crystal, space group, system, theory, remark, result, experiment
CuAu3, Pm-3m, -, PBEsol, -, ν_VRH 0.402; polycrystalline P-wave velocity 3.576 km/s; polycrystalline transverse sound velocity 1.448 km/s; θ_D^el 195.0 K, -
rhombohedral SnSi9, R3m, -, PET-MAD-S 1.6 (machine-learned potential), without LO-TO splitting, highest optical phonon frequency at Γ 504 cm⁻¹, -
monoclinic GaAlIn4Sc4N10, Pm, -, r2SCAN, -, calculated energy band gap 2.22 eV, -
hexagonal TiB2, -, -1% biaxial strain parallel to (11-20), r2SCAN, -, average DOS within approximately ±0.2 eV of the Fermi level 0.121 states/eV per atom; E_strain 3.741 meV atom⁻¹; mean in-plane stress (negative in compression) -6.823 GPa, -
monoclinic C3Si5, Pm, -, r2SCAN, -, calculated density 2.937 g/cm³; mean nearest-neighbour (NN) spacing 1.835 angstrom; unit-cell edge length a 4.698 angstrom; lattice constant b 3.176 angstrom; c lattice constant 6.687 angstrom; conventional unit-cell parameter β 90.45 degrees, -
hexagonal diamond Sn, -, -, PBE, -, volume 37.3 A^3/atom, "Sn (I41/amd): volume = 27.06 Å³/atom (298 K, diffraction)"
trigonal Ge2Sc2Te5, P-3m1, in the unit cell of Ge2Ga2Te5, rev-vdW-DF2, -, mean nearest-neighbour (NN) spacing 2.886 angstrom; average Sc-site bond length (6 nearest neighbors) 2.922 angstrom, -
cubic AlGa3N4, P-43m, -, PBEsol, -, volume 11.1 A^3/atom, -